Computed values

We ran PBEsol+D3 on LaAlS2 in Pmn21 and found that its heat of formation is -1.65 eV atom⁻¹.
We ran r2SCAN+D4 on tetragonal Cu2 Mg1 O4 in I4₁/amd and found that its computed minimum direct energy gap is 1.043 eV.
We ran r2SCAN on orthorhombic Ca1 Hf2 O6 Sr1 in Imm2 and found that its average electron effective mass is 0.67 m0.
We ran PET-MAD-S 1.6+D3(BJ) (machine-learned potential) on GaSe in C2/m (on the lattice of GaTe) and found that its lowest zone-center optical phonon frequency (negative if imaginary) is 52.62 1/cm.
We ran r2SCAN on hexagonal K1 Nb1 S2 in P6̄m2 and found that its reciprocal of the direction-averaged inverse hole effective mass is 0.528 m0.
When orthorhombic Be2 N3 P1 in Cmc2₁ is calculated with optB86b-vdW, the average electron effective mass is 0.58 m0.
When hexagonal Ge1 Si1 in P6̄m2 is calculated with GFN1-xTB (tight binding) (remark: without LO-TO splitting), the highest Γ-point phonon frequency is 371 1/cm. When Si0.5Ge0.5 (diamond-type random alloy, Fd-3m) is measured, the highest zone-centre phonon is 490 cm⁻¹ (film, 300 K, Raman scattering).
When hexagonal Br1 H1 O1 Sr1 in P6₃mc is calculated with r2SCAN+D3(BJ) (remark: without LO-TO splitting), the highest Γ-point phonon frequency is 3746 1/cm.
When tetragonal Cu1 Ga2 Zr1 in P4/mmm (at 1.5 GPa) is calculated with HSE06, the density of states within about 0.2 eV of the Fermi energy is 0.254 states/eV per atom and the mean carrier speed at the Fermi energy is 8.022 10⁵ m/s.
We ran rSCAN on orthorhombic Al1 As1 Ga3 P3 in Pmm2 (remark: doubtful: it includes the strain energy of another functional's geometry) and found that its heat of formation is -0.55 eV atom⁻¹.
We ran PBEsol on tetragonal Br5 In1 K4 in I4/m and found that its heat of formation is -1.62 eV atom⁻¹.
When tetragonal Cs1 K3 S2 in P4̄m2 is calculated with PET-MAD-S 1.6 (machine-learned potential), the volume per atom is 36.8 Å^3/atom.
We ran HSE06 on triclinic As3 Fe4 P1 Te4 in P1 and found that its heat of formation is -0.01 eV atom⁻¹.
When tetragonal Ag1 Li2 P1 S4 in I4̄2m ([100]–[001] shear strain: +4.5%) is calculated with M06-2X, the computed minimum direct energy gap is 6.218 eV.
We ran r2SCAN on 15R-zinc sulfide (under uniaxial strain of -3% in the [11̄00] direction) and found that its energy relative to the unstrained structure is 5.334 meV per atom and its uniaxial normal stress (compression negative) is -2.866 GPa.
We ran SevenNet-l3i5 (machine-learned potential) on triclinic Cs2 O5 Se2 in P1 and found that its volume per atom is 27.7 Å^3/atom.
We ran r2SCAN on Rb2Ca2SbBi in P4mm (+1.5% uniaxial strain along [100]) and found that its ε(0) is 11.2.
When cubic Ba2 P1 in Fm3̄m is calculated with r2SCAN, the K0 is 32 GPa.
When tetragonal Cd2 S1 Se1 in P4̄m2 (4:4 superlattice) is calculated with PET-OMat-S (machine-learned potential), the volume per atom is 28.0 Å^3/atom.
We ran HISS on tetragonal Bi1 O2 Y2 in I4/mmm and found that its density of states within about 0.2 eV of the Fermi energy is 0.094 states/eV per atom.
When cubic Ba1 Bi1 Hg1 K1 in F4̄3m is calculated with r2SCAN, the reciprocal of the direction-averaged inverse hole effective mass is 0.413 m0.
We ran mBEEF on tetragonal Ag1 Ca1 Mg1 Si2 in I4̄m2 (in the unit cell of CaAgZnSi₂) and found that its density of states within about 0.2 eV of the Fermi energy is 0.186 states/eV per atom.
When tetragonal Ag1 Al1 Ta1 in I4mm is calculated with r2SCAN, the ab-plane electron-phonon resistivity at room temperature is 22.54 μΩ·cm, the c-axis ρe-ph at room temperature is 57.44 μΩ·cm, the λ is 0.543 and the electronic MFP λe (T = 300 K) is 7.658 nm.
We ran r2SCAN on tetragonal Al1 Ta2 W1 in P4₂/mmc and found that its density of states within about 0.2 eV of the Fermi energy is 1.135 states/eV per atom.
When tetragonal Ge3 Nb4 Ni4 Si1 in I4mm (under uniaxial strain of +0.75% in the [110] direction) is calculated with HSE06, the volume per atom is 14.0 Å^3/atom.
We ran r2SCAN on tetragonal Al2 As1 In1 P2 in I4̄m2 (under uniaxial strain of -2.4% in the [110] direction) and found that its lowest zone-center optical phonon frequency (negative if imaginary) is 82.16 1/cm, its average lattice thermal conductivity at room temperature is 31.33 W m⁻¹ K⁻¹, its κL (⊥ c, 300 K) is 36.35 W m⁻¹ K⁻¹ and its κl,avg (300 K, no isotope scattering) is 31.42 W m⁻¹ K⁻¹.
We ran vdW-DF3-opt2 on VAl2W3 in P4/mmm and found that its density of states within about 0.2 eV of the Fermi energy is 0.730 states/eV per atom.
We ran PET-OMAD-S (machine-learned potential) on fluorite-type PtSn₂ (+2% (111) biaxial strain) and found that its lowest zone-center optical phonon frequency (negative if imaginary) is 117.3 1/cm.
When trigonal Ga2 In2 S1 Te3 in P3m1 is calculated with rVV10 (remark: without LO-TO splitting), the highest Γ-point phonon frequency is 263 1/cm.
We ran PBEsol on Ti2WAl5 in Pmmm and found that its K0 is 133 GPa.
We ran r2SCAN on Sn3SiO8 in P3 and found that its average electron effective mass is 0.50 m0.
We ran BEEF-vdW on Y2PtCu in Amm2 and found that its heat of formation is -0.79 eV atom⁻¹.